{"compound": "PtNiGe2", "space_group": "Pmc21", "method": "PBE", "calculated density [g/cm^3]": 10.83, "average nearest-neighbor distance [angstrom]": 2.426, "unit cell dimension a [angstrom]": 3.598, "lattice parameter b [angstrom]": 6.060, "c lattice constant [angstrom]": 5.610, "mean separation ⟨d⟩ between nickel and its 10 closest neighbors [angstrom]": 2.637}
{"compound": "SnS2 (tin(IV) sulfide)", "system": "nanosheet, bilayer, parallel stacking, S over S", "method": "PBE+D3(BJ)", "VBM depth below vacuum [eV]": 6.74}
{"compound": "SrBaZr2O6", "space_group": "P4/mmm, tetragonal", "method": "MACE-MPA-0 (machine-learned potential)", "enthalpy of formation [eV atom⁻¹]": -3.37}
{"compound": "anatase TiO2", "space_group": "I41/amd", "measured": "electronic permittivity 6.25 (anatase, single crystal, from square of refractive index)", "method": "PBE", "average high-frequency dielectric constant": 6.716}
{"compound": "MoSeTe", "system": "sheet, two layers, turned 180°, Te over Mo", "method": "rev-vdW-DF2", "remark": "doubtful", "VBM depth below vacuum [eV]": 5.79}
{"compound": "cubic perovskite lanthanum gallate", "measured": "LaGaO3 (Pnma): band gap 4.4 eV", "method": "GW (G₀W₀@PBE)", "calculated band gap [eV]": 4.57}
{"compound": "In3GaSe2S2", "space_group": "P3m1, trigonal", "method": "SCAN", "remark": "doubtful: it includes the strain energy of another functional's geometry", "enthalpy of formation [eV atom⁻¹]": -0.67}
{"compound": "LaYCF", "space_group": "R3m, rhombohedral", "system": "superlattice with a 1 + 1 repeat", "method": "PBEsol", "DOS within ~0.4 eV of EF [states/eV per atom]": 0.344}